Simulation summary

K2CaZnF6 [Fm-3m] by r2SCAN => atomic volume 15.1 A^3/atom
MnFeB<sub>2</sub> [Amm2], (001) plane strained biaxially by +3% by AM05 => atomic volume 8.2 A^3/atom
Cd2Hg4STe5 [P3m1], +0.5% uniaxial strain along [1-100] by r2SCAN => atomic volume 33.8 A^3/atom
Be<sub>2</sub>Si [Fm-3m] by LDA => atomic volume 11.9 A^3/atom
ordered Hf<sub>0.5</sub>Zr<sub>0.5</sub>GeAs [P4mm] by WC => atomic volume 18.3 A^3/atom
K<sub>2</sub>GeF<sub>6</sub> [Fm-3m] by PBEsol => atomic volume 15.3 A^3/atom [experiment: K2GeF6 (P-3m1): volume = 14.13 Å³/atom (diffraction)]
CuCNS [P6<sub>3</sub>mc] by PBEsol+D3 => atomic volume 16.5 A^3/atom [experiment: CuCNS (Pbca): volume = 16.53 Å³/atom (diffraction)]
CaHgO<sub>2</sub> [P6<sub>3</sub>/mmc] by LDA => atomic volume 16.3 A^3/atom
ordered Cd<sub>0.5</sub>Zn<sub>0.5</sub>Se<sub>0.25</sub>Te<sub>0.75</sub> [Pmm2] by LDA => atomic volume 28.8 A^3/atom
WCo<sub>3</sub>Al<sub>2</sub> [P4/mmm] by r2SCAN => atomic volume 11.7 A^3/atom
Ca<sub>2</sub>NiIn [P4/mmm] by PBEsol => atomic volume 23.0 A^3/atom
ordered Cs<sub>0.5</sub>Rb<sub>0.5</sub>Br<sub>2</sub> [C2/m] by SG4 => atomic volume 44.0 A^3/atom
VZr<sub>2</sub>CN<sub>2</sub> [Imm2] by r2SCAN+rVV10 => atomic volume 11.2 A^3/atom
1T-TaSe<sub>2</sub> [P-3m1], uniaxial strain ∥ [1-100]: +2% by r2SCAN+rVV10 => atomic volume 22.3 A^3/atom [experiment: unstrained TaSe2 (P63/mmc): volume = 21.75 Å³/atom (diffraction)]
Ga4Sb3P [P-43m] by PET-MAD-S 1.6 (machine-learned potential) => atomic volume 26.5 A^3/atom
antiperovskite Sc<sub>3</sub>SnC by PBEsol => atomic volume 18.0 A^3/atom
NaMgTlF<sub>4</sub> [I4mm] by PBEsol => atomic volume 14.9 A^3/atom
SrLiN [I4mm] by SCAN => atomic volume 15.9 A^3/atom
TaW<sub>2</sub>MoP<sub>4</sub> [Amm2] by r2SCAN => atomic volume 14.8 A^3/atom
Ca<sub>2</sub>SeF<sub>2</sub> [P-3m1] by r2SCAN => atomic volume 18.4 A^3/atom
Sb<sub>2</sub>AlP<sub>2</sub>As [P-3m1] by optB86b-vdW => atomic volume 21.0 A^3/atom
Sc3AsS2Se4 [Cm] by LDA => atomic volume 21.3 A^3/atom
Fr<sub>2</sub>CdTe<sub>2</sub> [Ibam] by r2SCAN+SOC => atomic volume 48.1 A^3/atom
Bi<sub>4</sub>As<sub>2</sub>Se<sub>3</sub> [P-3m1], uniaxial strain ∥ [1-100]: -2% by HSE06+D3 => atomic volume 27.7 A^3/atom
delta-AuSn [P6<sub>3</sub>/mmc], uniaxial strain ∥ [0001]: +1% by GAM => atomic volume 26.1 A^3/atom [experiment: unstrained AuSn (P63/mmc): volume = 22.35 Å³/atom (diffraction)]
Ti<sub>4</sub>NO [P2/m] by MACE-MPA-0 (machine-learned potential) => atomic volume 12.3 A^3/atom
Mg<sub>2</sub>TiO<sub>4</sub> [C2/m] by PBEsol => atomic volume 11.6 A^3/atom
stannite Cu2ZnGeSe4 [I-42m], -2% biaxial strain in the (001) plane by r2SCAN => atomic volume 21.4 A^3/atom [experiment: unstrained Cu2ZnGeSe4 (I-42m): volume = 21.73 Å³/atom (diffraction)]
Sr2P2O2S3 [C2/m] by r2SCAN => atomic volume 19.6 A^3/atom
Ag<sub>3</sub>Sb [Pmmn], (010) plane strained biaxially by +2.25% by r2SCAN => atomic volume 19.9 A^3/atom [experiment: unstrained Ag3Sb (Pmmn): volume = 19.03 Å³/atom (diffraction)]
Mg2AgAlSe4 [I-42m] by BEEF-vdW => atomic volume 26.5 A^3/atom
ZrNi2Si2 [I4/mmm], +1.2% biaxial strain in the (001) plane by TM => atomic volume 13.6 A^3/atom [experiment: unstrained ZrNi2Si2 (I4/mmm): volume = 13.61 Å³/atom (diffraction)]